Calculated properties

cubic Cd<sub>2</sub>AgSc (Fm-3m, cubic); SevenNet-l3i5 (machine-learned potential) (remark: without LO-TO splitting); top optical phonon 159 cm⁻¹
orthorhombic Ga<sub>5</sub>As<sub>4</sub>Sb (Imm2, orthorhombic); HISS; volume 23.5 Å³ per atom
AlB2-type ScB<sub>2</sub>; AM05; density of states within about 0.4 eV of the Fermi level 0.295 states/eV per atom
TaRu5Si4 (P4/mmm); optB88-vdW; energy of formation -0.41 eV per atom
tetragonal GaLiO<sub>2</sub> (I-42d, tetragonal); OFR2; energy of formation -2.07 eV per atom
monoclinic AgCuMg<sub>2</sub>Cs<sub>2</sub>Se<sub>4</sub> (C2/m, monoclinic); PET-OMat-S (machine-learned potential); elastic Debye temperature 144.9 K
tetragonal Al<sub>2</sub>Rh<sub>3</sub>Fe (P4/mmm, tetragonal); optPBE-vdW; density of states within about 0.2 eV of the Fermi level 0.549 states/eV per atom; spin polarisation near the Fermi level -66.68 %; shear modulus (Hill average) 87.18 GPa; Young's modulus (Hill average) 226.9 GPa; elastic constant C11 279.3 GPa; elastic constant C12 139.1 GPa
2H-VTe<sub>2</sub>; r²SCAN+D3(BJ)+SOC; density of states within about 0.2 eV of the Fermi level 0.178 states/eV per atom; largest spin moment on one atom 1.235 μB; largest orbital moment on one atom, in size 0.010 μB
As2S2Se (Pnnm); DFT-PBEsol; volume 21.9 Å³ per atom
tetragonal Ru<sub>2</sub>BaSiP (I4mm, tetragonal); HISS+SOC; theoretical band gap 0.00 eV
tetragonal K<sub>2</sub>NaBr<sub>3</sub> (I4/mmm, tetragonal); DFT-PBEsol; lowest optical phonon at the zone centre (negative if imaginary) 36.39 cm⁻¹; mean electronic relative permittivity 2.711; long-wavelength refractive index (mean over directions) 1.647; birefringence (extraordinary less ordinary index) -0.002
tetragonal CdZnGeSe<sub>4</sub> (I-4, tetragonal); r²SCAN+D3(BJ)-ATM; theoretical smallest direct gap 2.000 eV
tetragonal Sc<sub>4</sub>SiSe<sub>3</sub> (I4/mmm, tetragonal), uniaxial ε_[100] = +2%, ε<sub>⊥</sub> = 0; DFT-HSE06; density of states within about 0.2 eV of the Fermi level 0.330 states/eV per atom; energy relative to the unstrained cell 4.950 meV/atom; uniaxial stress, positive in tension 3.748 GPa
orthorhombic Pt<sub>5</sub>Mn (Cmmm, orthorhombic); DFT-r2SCAN; density 18.89 g/cm³; mean distance to the nearest neighbour 2.740 Å; lattice constant a 3.903 Å; lattice constant b 11.85 Å; lattice constant c 3.917 Å; mean distance from the Mn site to its 12 nearest neighbours 2.759 Å
tetragonal InCuGeO<sub>4</sub> (I-4, tetragonal); MACE-MPA-0 (machine-learned potential); volume 15.3 Å³ per atom
tetragonal Ga<sub>2</sub>Ti<sub>2</sub>La (I4/mmm, tetragonal); MS-PBEl; energy of formation -0.44 eV per atom
Pb4SnS5 (R-3m); DFT-PBEsol; volume 25.3 Å³ per atom
zinc blende BP; DFT-r2SCAN; lattice constant a 4.532 Å; density 2.982 g/cm³; mean distance to the nearest neighbour 1.962 Å; shortest distance from P to its first shell of neighbours 1.962 Å; longest distance from P to its first shell of neighbours 1.962 Å [experiment: a = 4.538 Å (sphalerite, 298 K, low-temperature form), density = 2.9 g/cm³]
orthorhombic SrKI<sub>3</sub> (Cmcm, orthorhombic); MS-B86bl; volume 48.9 Å³ per atom
orthorhombic Nb<sub>3</sub>B<sub>4</sub> (Immm, orthorhombic), biaxially strained by -2.4% in the (100) plane; optB88-vdW; volume 10.2 Å³ per atom [experiment: unstrained Nb3B4 (Immm): volume = 10.97 Å³/atom (diffraction)]
triclinic ZnAl<sub>2</sub>V<sub>2</sub> (P-1, triclinic); PBEsol+DMFT; largest lasting moment of a d shell in the paramagnet 0.396 μB; largest instantaneous moment of a d shell 1.962 μB; mass enhancement of the quasiparticles 1.381
4H-ZnS (P63mc); vdW-DF3-opt2; theoretical band gap 1.98 eV [experiment: band gap = 3.85 eV (4H)]
KZnP (P63/mmc); MACE-MPA-0 (machine-learned potential); lowest optical phonon at the zone centre (negative if imaginary) 46.83 cm⁻¹
cubic In<sub>2</sub>Pt (Fm-3m, cubic), biaxially strained by +2.4% in the (111) plane; DFT (LDA) (remark: doubtful); energy relative to the unstrained cell 10.47 meV/atom